With r2SCAN, we obtain for CrB-type YSi (uniaxially strained by -3% along [010]) a lattice parameter a of 4.318 Å, a lattice constant b of 10.25 Å, a c lattice constant of 3.844 Å, a density of 4.568 g cm⁻³, a mean nearest-neighbour (NN) spacing of 2.693 Å and a shortest Y–neighbor distance in the first coordination shell of 2.907 Å. When YSi (orthorhombic Cmcm) is measured, a = 4.26, b = 10.53, c = 3.83 Å (300 K, powder XRD, on the paper's own axes). When unstrained YSi (Cmcm) is measured, the density is 4.53 g/cm³ (X-ray). Calculations on α-N (Pa-3, no. 205) (under 3 GPa pressure) with vdW-DF-cx (remark: without LO-TO splitting) yield a maximum zone-center phonon frequency (no LO-TO splitting) of 2280 cm⁻¹. In the lab, N2 (Pa-3) at ambient pressure shows a highest zone-centre phonon of 2328 cm⁻¹ (Raman). Calculations on monoclinic CdZn2SSe2 (Cm, no. 8) with PET-OMAD-S (machine-learned potential) yield a polycrystalline shear modulus in the Voigt-Reuss-Hill approximation of 24.10 GPa, a VRH-averaged elastic modulus E of 63.96 GPa, a Poisson's ratio from the Hill-averaged bulk and shear moduli of 0.327, a polycrystalline longitudinal sound velocity of 4.239 km/s, a polycrystalline transverse sound velocity of 2.149 km/s and an elastic-constant Debye temperature T_D of 252.2 K. Calculations on tetragonal PbMg4SeTe4 (I4/mmm, no. 139) (under 6 GPa pressure) with HSE06 yield a calculated electronic band gap of 0.82 eV. With r2SCAN, we obtain for rhombohedral BeZnSe2 (R3m, no. 160) (uniaxially strained by +1% along [0001]) a cell volume per atom of 20.1 Å³/atom. Calculations on orthorhombic LuSBr (Pmmn, no. 59) with HSE06 yield a calculated smallest direct gap of 3.837 eV. Calculations on YPd2As2 (P-3m1) with OFR2 yield a D(E) averaged from about 0.2 eV below to about 0.2 eV above E_F of 0.604 states/eV per atom. With MACE-MPA-0 (machine-learned potential), we obtain for hexagonal VSe (P6_3/mmc, no. 194) (uniaxially strained by +2% along [0001]) (remark: not the ground state) an E(ε) − E(0) of 1.237 meV/atom and an applied uniaxial stress (σ > 0 for tension) of 1.133 GPa. With HSE06, we obtain for cubic La6Sn2ON (Fm-3m, no. 225) a calculated electronic band gap of 0.00 eV. With LDA, we obtain for FeRu2Al (R-3m) a net magnetization of 0.00 μB per atom. Calculations on tetragonal TiZr2Al (I4/mmm, no. 139) with PBEsol yield a formation energy per atom of -0.25 eV per atom. With PBEsol, we obtain for Sn4SSeTe2 (R-3m) (at 1.5 GPa) (remark: without LO-TO splitting) a maximum zone-center phonon frequency (no LO-TO splitting) of 194 cm⁻¹. With optB86b-vdW, we obtain for cubic GaPO4 (F-43m, no. 216) a cell volume per atom of 18.9 Å³/atom. Measurements on GaPO4 (P3121) find a volume of 12.60 Å³/atom (173 K, diffraction). With r2SCAN, we obtain for monoclinic Ta2WVC2 (Pm, no. 6) a D(E) averaged from about 0.2 eV below to about 0.2 eV above E_F of 0.412 states/eV per atom, a polarization-averaged intraband plasma energy of 4.361 eV and an orientationally averaged ρλ figure of merit of 13.18 10⁻¹⁶ Ω m². Calculations on Rb4TeSe (P4/mmm) with LDA (remark: doubtful) yield a harmonic average of the effective mass of holes over crystal directions of 1.907 mₑ. With r2SCAN, we obtain for Sr2SeTe (P4/nmm) a softest optical mode frequency at q = 0 (negative if unstable) of -43.88 cm⁻¹, a mean high-frequency relative permittivity of 4.905, a static refractive index n(0) averaged over directions of 2.215 and an optical birefringence (extraordinary minus ordinary) of -0.011. Calculations on InGa4P3Sb2 (R3m) with r2SCAN (remark: without LO-TO splitting) yield a maximum zone-center phonon frequency (no LO-TO splitting) of 360 cm⁻¹. With optB88-vdW, we obtain for epsilon-Ti2N a cell volume per atom of 12.4 Å³/atom. Experimentally, it has a volume of 12.37 Å³/atom (diffraction). With LDA, we obtain for orthorhombic PbSi7C2Ge6 (Imm2, no. 44) (remark: doubtful: it includes the strain energy of another functional's geometry) a formation energy per atom of 0.39 eV per atom. Calculations on hexagonal Pt3Ag (P-6m2, no. 187) with HSE06 yield a formation energy per atom of 0.00 eV per atom. With rVV10, we obtain for 1T-HfTe2 (P-3m1, no. 164) (under 1 GPa pressure) a D(E) averaged from about 0.2 eV below to about 0.2 eV above E_F of 0.280 states/eV per atom and an average band velocity magnitude at E_F of 4.164 10⁵ m/s. With PET-OMat-S (machine-learned potential), we obtain for tetragonal InGa2Al2N5 (I-4m2, no. 119) a formation energy per atom of -0.74 eV per atom. With HSE06+D3(BJ), we obtain for Sr2Ca2IBr7 (Cm) a formation energy per atom of -2.45 eV per atom. Calculations on trigonal TlSbTeO6 (P312, no. 149) (+2% biaxial (0001) strain at constant perpendicular cell length) with r2SCAN yield a softest optical mode frequency at q = 0 (negative if unstable) of 41.14 cm⁻¹, a mean high-frequency relative permittivity of 3.538, a static refractive index n(0) averaged over directions of 1.881 and an optical birefringence (extraordinary minus ordinary) of -0.110. With PBEsol, we obtain for monoclinic Ca4Pd4ZnCd (C2/m, no. 12) a D(E) averaged from about 0.2 eV below to about 0.2 eV above E_F of 0.414 states/eV per atom, a polycrystalline shear modulus in the Voigt-Reuss-Hill approximation of 28.57 GPa, a VRH-averaged elastic modulus E of 75.34 GPa, a Poisson's ratio from the Hill-averaged bulk and shear moduli of 0.319, a polycrystalline longitudinal sound velocity of 4.251 km/s and a polycrystalline transverse sound velocity of 2.194 km/s. Calculations on hexagonal SrNi2Ge (P6_3/mmc, no. 194) with HSE06 yield a D(E) averaged from about 0.2 eV below to about 0.2 eV above E_F of 0.461 states/eV per atom. With HSE12s, we obtain for MgAl2O4 spinel a calculated electronic band gap of 7.59 eV. Calculations on trigonal K2CoO2F (P-3m1, no. 164) with PET-OMat-S (machine-learned potential) yield a softest optical mode frequency at q = 0 (negative if unstable) of 99.23 cm⁻¹. Calculations on tetragonal Sc5Co4Cu (P4/mmm, no. 123) with r²SCAN+rVV10 (remark: doubtful: the cells may be in different spin or electronic states, so their differences needn't come from the stated change) yield a D(E) averaged from about 0.2 eV below to about 0.2 eV above E_F of 0.436 states/eV per atom. Calculations on monoclinic Cs4SiGeS6 (Cm, no. 8) with optB88-vdW (remark: doubtful) yield a harmonic average of the effective mass of holes over crystal directions of 1.901 mₑ. Calculations on La2MnCoSi6 (Amm2) with PBEsol (remark: doubtful: it relaxed to a cell whose proportions differ from the given one's by over 8%) yield a bulk modulus K of 121 GPa. Calculations on tetragonal Rb2SrMgBi2 (P-4m2, no. 115) with HSE06 (remark: without LO-TO splitting) yield a maximum zone-center phonon frequency (no LO-TO splitting) of 179 cm⁻¹.